formula; symmetry; case; method; remark; result; observed
Hf2 S7 Se1 Sn2; P1; +1% biaxial strain in the (001) plane; HSE06@PBE; doubtful: the step to a band edge, which was taken from another method's bands, may not hold here; theoretical min. direct gap 0.627 eV; -
ordered Si0.75Ge0.25O2; R-3; +3% biaxial strain in the (0001) plane; PBEsol; -; out-of-plane strain ε_⊥ for the (0001) orientation -2.515 %; -
europium cobalt silicide (Eu3Co4Si4); Immm; -; PBE+U; -; volume per atom 17.9 A^3/atom; -
FeNiP; Pm; +2% biaxial strain in the (010) plane, other dimensions held; PET-OMat-S (machine-learned potential); -; "strain energy E_s 12.15 meV atom⁻¹; mean biaxial stress (tension positive) 8.410 GPa"; -
As1 K1 O2; Pbcm; -1% biaxial strain in the (100) plane; PBEsol; -; volume per atom 17.6 A^3/atom; unstrained As1 K1 O2 (Pbcm): volume = 18.03 Å³/atom (diffraction)
Ni3Ru2Al3 intermetallic; Pmm2; -; PBEsol; -; density of states within about 0.2 eV of the Fermi energy 0.918 states/eV per atom; -
Ga3AlSb4; P3m1; -; PBE; -; lowest optical-branch frequency at the BZ center (negative for an imaginary mode) 35.23 cm-1; -
ordered Si0.5Sn0.5; Fmmm; -3.6% biaxial strain in the (010) plane; PBEsol; -; "longest Sn bond length in the first coordination shell 2.731 Å; out-of-plane strain ε_⊥ for the (010) orientation 3.594 %"; -
Al2Co intermetallic; I4/mmm; -; r2SCAN; -; "density of states within about 0.2 eV of the Fermi energy 0.493 states/eV per atom; avg. Fermi velocity v_F 3.156 10⁵ m/s"; -
Al1 In4 N3 Sb2; R3m; -; LAK; doubtful: it includes the strain energy of another functional's geometry; ΔE_f -0.20 eV per atom; -
barium strontium iridium oxide (BaSrIrO4); I4mm; -1% biaxial strain in the (001) plane; PBEsol; -; out-of-plane strain ε_⊥ for the (001) orientation 0.578 %; -
Mo1 S1 Se1; P6_3mc; +1.6% uniaxial strain along [1-100], other dimensions held; GW (G0W0 from PBE); doubtful; theoretical min. direct gap 1.902 eV; -